HSE06+D3(BJ) gives Zr2SSe2Te (space group Pm, No. 6) (ε_[001] = +0.8%, uniaxial) an average volume per atom of 25 A^3/atom.
optB88-vdW predicts that Ga2Zn2S5 (space group P-3m1, No. 164) has an average volume per atom of 20 A^3/atom.
optB88-vdW gives Sn16Sr7Ba (space group Pm, No. 6) (remark: doubtful: it includes the strain energy of another functional's geometry) an energy of mixing ΔE_mix (reference states: BaSn2 and SrSn2, both in space group Pnma) of 9.617 meV/atom.
HSE06 predicts that GaCoRuTi (space group F-43m, No. 216) (at 8 GPa) has an average volume per atom of 12 A^3/atom.
r2SCAN+rVV10 predicts that Au3V (space group P4/mmm, No. 123) (with the lattice vectors of NbAu3) has a N(E) within ~0.2 eV of EF of 0.892 states/eV per atom and a mean magnitude of the group velocity on the Fermi surface of 3.731 10⁵ m/s.
In experiments on GeO2 (rutile, P42/mnm), the band gap is 4.68 eV (10 K, optical absorption). r2SCAN50 predicts that GeO2 (space group C2/m) has a calculated min. direct gap of 8.140 eV.
BEEF-vdW predicts that BiRb3Se4 (space group I-43m, No. 217) has a wavenumber of the lowest-lying optical phonon at the Brillouin zone centre (negative if imaginary) of 39.04 1/cm.
PBEsol predicts that Zn3Mg2Se4Te (space group R3m, No. 160) (remark: doubtful) has a c-axis component of the lattice thermal conductivity tensor at 300 K of 3.142 W/(m·K).